Calculated properties

With PBEsol, we obtain for FeNiB2 (Amm2, no. 38) ((001)-plane biaxial strain: -1%) an average volume per atom of 7.7 A^3/atom.

With HSE06, we obtain for ilmenite KSbO3 a calculated Eg^dir of 4.368 eV.

With PBEsol, we obtain for NaLaAg2Zn2 (Cm) (+1.6% uniaxial strain along [010], other dimensions held) an electronic density of states near the Fermi level (within about 0.2 eV) of 0.602 states/eV per atom, an elastic strain energy of 1.289 meV per atom and an axial stress under uniaxial loading (tensile positive) of 1.516 GPa.

Calculations on CdZnTe2 (P3m1, no. 156) with Stillinger-Weber (force field) yield an elastic constant C44 of 16.80 GPa.

With MACE-MPA-0 (machine-learned potential), we obtain for Ba2SrTi3O9 (Pmm2, no. 25) (uniaxially strained by +1% along [010]) an average volume per atom of 13.1 A^3/atom.

With vdW-DF-C09, we obtain for CoNi3Si8 (C2/m, no. 12) ((100)-plane biaxial strain: +1%) an electronic density of states near the Fermi level (within about 0.4 eV) of 0.217 states/eV per atom, an elastic strain energy of 2.526 meV per atom and a mean in-plane stress (negative in compression) of 2.977 GPa.

Calculations on Ga5P2As3 (R3m) with LDA yield an average volume per atom of 21.4 A^3/atom.

With PET-OMat-S (machine-learned potential), we obtain for Rh2CoNiAl4 (P4/mmm, no. 123) an average volume per atom of 12.8 A^3/atom.

With r2SCAN, we obtain for Fe5CoTe6 (P-3m1, no. 164) a magnetic moment of 1.18 μB/atom.

Calculations on trigonal Te with PET-OMat-S+D3(BJ) (machine-learned potential) yield an average volume per atom of 32.8 A^3/atom. As measured, it has a volume of 33.94 Å³/atom (diffraction).

Calculations on BaMoP2O8 (C2/m) (+1.6% biaxial strain in the (001) plane) with PBEsol yield an average volume per atom of 14.4 A^3/atom. As measured, unstrained BaMoP2O8 (C2/m) has a volume of 14.06 Å³/atom (diffraction).

Calculations on YIn4N5 (I4/mmm, no. 139) (lattice parameters set to YSc4N5 values) with r2SCAN yield a mean nearest-neighbour distance of 2.255 Å and an average distance from the In site to its 6 nearest neighbors of 2.290 Å.

With MACE-MPA-0 (machine-learned potential), we obtain for Al5P2As3 (I-4m2, no. 119) (uniaxially strained by +2% along [100]) an average volume per atom of 22.4 A^3/atom.

With PBE, we obtain for Ge5Si9 (R3m) (+0.75% uniaxial strain along [0001]) an average volume per atom of 21.6 A^3/atom.

Calculations on chalcopyrite CuGaTe2 (I-42d) (+1.6% biaxial strain in the (001) plane) with r²SCAN+D3(BJ)-ATM yield a calculated Eg^dir of 0.695 eV. As measured, unstrained CuGaTe2 (chalcopyrite, I-42d) has a band gap of 1.18 eV.

Calculations on Cd3Zn5S5Se3 (Cm, no. 8) with PBE yield a directional harmonic mean hole mass ⟨1/mh*⟩⁻¹ of 0.353 m_0.

Calculations on hcp Fe (P6_3/mmc, no. 194) with EAM (force field) yield a bulk modulus of 102 GPa. Measurements on Fe (bcc, Im-3m) find a bulk modulus of 169.8 GPa.

With rev-vdW-DF2, we obtain for TaMoSe3Te (P3m1) (-0.5% uniaxial strain along [1-100]) an average volume per atom of 22.4 A^3/atom.

Calculations on GeSi3O8 (Cmmm, no. 65) with rev-vdW-DF2 yield an average volume per atom of 8.4 A^3/atom.

With GW (G₀W₀@PBE), we obtain for Li2ZrN2 (P-3m1, no. 164) a calculated band-gap energy of 2.54 eV.

Calculations on half-Heusler YNiBi with r2SCAN yield an average volume per atom of 22.4 A^3/atom.

Calculations on Mg2Zn3O5 (Imm2) with RPBE (remark: doubtful: it includes the strain energy of another functional's geometry) yield a ΔEf of -1.76 eV atom⁻¹.

Calculations on WTaCN (Pm) (+4.5% biaxial strain in the (001) plane, other dimensions held) with r2SCAN yield a mean nearest-neighbour distance of 2.237 Å, a shortest W–neighbor distance in the first coordination shell of 2.189 Å and a maximum first-shell bond length around tungsten of 2.340 Å.

With PBEsol, we obtain for VNbSe4 (Cmmm) a magnetic moment of 0.09 μB/atom.

With PBEsol, we obtain for WMo2 (P-3m1) (-2.4% uniaxial strain along [0001]) an average volume per atom of 15.3 A^3/atom.

With PBEsol, we obtain for rock-salt NbC (Fm-3m) an elastic constant C44 of 181.7 GPa. In experiments on NbC (Fm-3m), the C44 is 150 GPa (rock salt, single crystal).

With MACE-MPA-0 (machine-learned potential), we obtain for EuPdCdCu (F-43m, no. 216) (remark: without LO-TO splitting) an ω_max(Γ) of 116 1/cm.

With PBE0@PBE, we obtain for HgInGaSe4 (Aem2) a calculated Eg^dir of 1.840 eV.

With PBEsol, we obtain for Ta2NbN3 (R32, no. 155) ((10-10)-plane biaxial strain: -0.8%) a calculated band-gap energy of 0.00 eV.

Calculations on alpha-quartz SiO2 ((0001)-plane biaxial strain: -1%) with PBE yield a calculated band-gap energy of 5.72 eV. In experiments on unstrained SiO2 (quartz, P3121), the band gap is 9.0 eV (approximate).

Calculations on Zn4Te3S (Cm, no. 8) (uniaxially strained by +1% along [010]) with CHGNet 0.3.0 (machine-learned potential) yield an average volume per atom of 27.5 A^3/atom.

With r²SCAN+rVV10, we obtain for MoTaS3Se (P3m1) (on the lattice of MoReS3Se) a calculated band-gap energy of 0.00 eV.